Within WC, NbZnF6 (space group P312) is found to have a density of states within about 0.2 eV of the Fermi level of 1.508 states/eV per atom.

Within PBEsol+SOC, Zn2Rh3Sr (space group P6/mmm) is found to have a density of states within about 0.2 eV of the Fermi level of 1.056 states/eV per atom.

Within HSE06, LuAl (space group Pm-3m) (-0.8% uniaxial strain along [001]) is found to have a density of states within about 0.2 eV of the Fermi level of 0.338 states/eV per atom, a mean Fermi velocity of 8.041 10⁵ m/s, an energy relative to the unstrained cell of 0.311 meV/atom and a uniaxial stress, positive in tension of -0.522 GPa.

Experiment gives unstrained NiFe (alloy, Fm-3m) an ordered moment of 2.6 μB (for Fe, neutron diffuse scattering). Within LAK, L10 NiFe (space group P4/mmm) (+0.5% biaxial strain in the (110) plane) is found to have a density of states within about 0.2 eV of the Fermi level of 0.677 states/eV per atom, a spin polarisation near the Fermi level of -64.92 %, a largest spin moment on one atom of 3.083 μB, an energy relative to the unstrained cell of 0.309 meV/atom and a mean in-plane stress, positive in tension of 0.757 GPa.

Sc2PO (space group R-3m) was studied in N12, where its density of states within about 0.2 eV of the Fermi level equals 0.346 states/eV per atom, its mean Fermi velocity equals 5.576 10⁵ m/s, its Drude plasma energy (mean over directions) equals 4.880 eV, its Drude plasma energy (in the basal plane) equals 4.619 eV, its Drude plasma energy (along c) equals 5.364 eV and its resistivity times mean free path, ρλ (mean over directions) equals 12.77 10⁻¹⁶ Ω m².

Within PBEsol, Pt3W (space group P4/mmm) is found to have a density of states within about 0.2 eV of the Fermi level of 0.740 states/eV per atom, a mean Fermi velocity of 5.297 10⁵ m/s, a Drude plasma energy (mean over directions) of 6.938 eV, a Drude plasma energy (in the basal plane) of 7.688 eV, a Drude plasma energy (along c) of 5.116 eV and a resistivity times mean free path, ρλ (mean over directions) of 6.695 10⁻¹⁶ Ω m².

SnSeTe (space group C2/m) was studied in BEEF-vdW (remark: doubtful: it relaxed to a cell whose proportions differ from the given one's by over 8%), where its density of states within about 0.2 eV of the Fermi level equals 0.235 states/eV per atom.

GaPt2TiSr (space group I-4m2) was studied in WC, where its density of states within about 0.2 eV of the Fermi level equals 1.020 states/eV per atom.